GGA-PBEsol predicts that Pr2CoCu3B4 in C222 has a net magnetic moment of 0.43 μB/atom. TM predicts that V₂WTaS₈ in Pmm2 (+2.4% biaxial strain parallel to (010)) has a net magnetic moment of 0.17 μB/atom. r²SCAN predicts that L12 Pt₃Cr (+2.25% biaxial strain parallel to (110), zero out-of-plane strain) has a net magnetic moment of 0.77 μB/atom. In the lab, unstrained Cr0.25Pt0.75 (Pm-3m) shows a saturation moment per atom of 0.63 μB (spontaneous magnetization). r2SCAN+rVV10 gives Al₂NiS₄ in C2/m a net magnetic moment of 0.00 μB/atom. LDA gives VMgCaI₆ in P312 (+1% biaxial strain parallel to (0001)) a net magnetic moment of 0.33 μB/atom. r²SCAN predicts that Co3N in P6322 has a net magnetic moment of 0.93 μB/atom. PBEsol+SOC predicts that WErO₄ in Cmmm (remark: doubtful) has a net magnetic moment of 0.44 μB/atom. r2SCAN+rVV10 gives GaMoOI₄ in C2 a net magnetic moment of 0.14 μB/atom. GGA-PBEsol predicts that Ag₅Ti in P4/mmm (with the lattice vectors of HfAg₅) has a net magnetic moment of 0.15 μB/atom. HSE06 gives AlCo₇ in Fm3̄m (uniaxial [001] strain of +1.5%) a net magnetic moment of 1.42 μB/atom. WC gives elpasolite CuKCs₂F₆ (-2.4% biaxial strain parallel to (111), zero out-of-plane strain) a net magnetic moment of 0.20 μB/atom. PBEsol+U predicts that paramontroseite vanadium dioxide (+1.2% biaxial strain parallel to (010)) has a net magnetic moment of 0.33 μB/atom. GGA-PBEsol gives MnAlF5 in Immm (+0.8% biaxial strain in the (100) plane) a net magnetic moment of 0.71 μB/atom. HSE06 predicts that antiperovskite ZnFe₃C has a net magnetic moment of 1.70 μB/atom. optPBE-vdW predicts that NiCrBaAs₂ in I4̄m2 has a net magnetic moment of 0.40 μB/atom. LDA+U predicts that Ga₂Au₂GdSr in P3̄m1 has a net magnetic moment of 1.21 μB/atom. LDA predicts that D022 VPd3 in I4/mmm (+4.5% shear strain between [100] and [001]) has a net magnetic moment of 0.00 μB/atom. OFR2 gives FeVSb in P6₃/mmc (remark: doubtful) a net magnetic moment of 0.50 μB/atom. HSE06 predicts that ilmenite NiTiO3 in R-3 (-1.5% uniaxial strain along [0001]) (remark: not the ground state) has a net magnetic moment of 0.40 μB/atom. As measured, unstrained NiTiO3 (R-3) has a saturation moment per atom of 0.446 μB (in a saturating field, 1.5 K, pulsed-field magnetisation). PBEsol+SOC gives AlB2-type manganese diboride (+3.38% shear, axes [0001] and [112̄0]) a net magnetic moment of 0.00 μB/atom. When unstrained MnB2 (AlB2 type, P6/mmm) is measured, the saturation moment per atom is 0.0633 μB. LDA gives ordered Hf₀.₅Ti₁.₅Zn in P3̄m1 (with the lattice vectors of HfTi₃Al₂) a net magnetic moment of 0.00 μB/atom. BEEF-vdW gives RuAg3 in P-6m2 (on the lattice of RuRh3) (remark: doubtful) a net magnetic moment of 0.19 μB/atom. r²SCAN gives SnIrCoMn in Pmmm (remark: doubtful: it relaxed to a cell whose proportions differ from the given one's by over 8%) a net magnetic moment of 1.28 μB/atom. GGA-PBEsol predicts that Al₆NiFe₂Mn₃ in Cmmm has a net magnetic moment of 0.49 μB/atom.